Calculated properties

| Formula | Symmetry | System | Method | Remark | Result | experiment |
|---|---|---|---|---|---|---|
| SnSi₅C₆ | Pm | - | PBEsol | - | V/N 11.2 A^3/atom | - |
| Al₂AsBi | R3m | - | PBEsol | without LO-TO splitting | highest-frequency Γ mode without LO–TO splitting 343 cm^-1 | - |
| Hg2MgS2Se | I-4m2 | - | PET-OMAD-S (machine-learned potential) | - | formation enthalpy -0.59 eV per atom | - |
| IrAg₃ | Pmm2 | - | PET-OMat-S (machine-learned potential) | - | V/N 16.7 A^3/atom | - |
| Pt₇GeSi | P3m1 | - | MACE-MPA-0 (machine-learned potential) | - | elastic stiffness coefficient c11 199.6 GPa; elastic stiffness coefficient c12 226.7 GPa; elastic stiffness coefficient c13 141.9 GPa; elastic stiffness coefficient c33 145.6 GPa; elastic stiffness coefficient c44 34.04 GPa | - |
| TiTaRuCo5 | Pmm2 | +2% biaxial strain in the (100) plane, other dimensions held | r²SCAN | - | calculated Eg 0.00 eV | - |
| NaMnO₂ | P1̄ | -2.4% biaxial strain in the (001) plane | PBE+U | - | largest local spin magnetic moment μ_spin 3.758 μB | unstrained NaMnO2 (P-1): ordered moment = 2.92 μB (for Mn, neutron powder diffraction) |
| InGaPAs | P3m1 | +1% biaxial strain in the (11-20) plane | PBEsol | - | V/N 24.3 A^3/atom | - |
| β-GeTe | - | - | rev-vdW-DF2 | - | V/N 26.8 A^3/atom | volume = 26.81 Å³/atom (diffraction) |
| ScNaSn | F4̄3m | - | PBEsol | doubtful: the cell is unstable against strain in DFT | elastic stiffness coefficient c11 30.17 GPa; elastic stiffness coefficient c12 46.09 GPa; elastic stiffness coefficient c44 11.22 GPa | - |
| Ba₂InTaO₆ | Fm3̄m | - | LAK | - | formation enthalpy -3.07 eV per atom | - |
| K₂TlIn | F4̄3m | - | PET-OMat-S (machine-learned potential) | - | V/N 34.9 A^3/atom | - |